UPS (space group P4/nmm) by PBEsol+U → V/N 19.6 Å^3/atom [experiment: volume 19.34 Å³/atom (diffraction)]
Ca2PtAu (space group Amm2), -1.2% uniaxial strain along [100] by CHGNet 0.3.0 (machine-learned potential) → V/N 24.6 Å^3/atom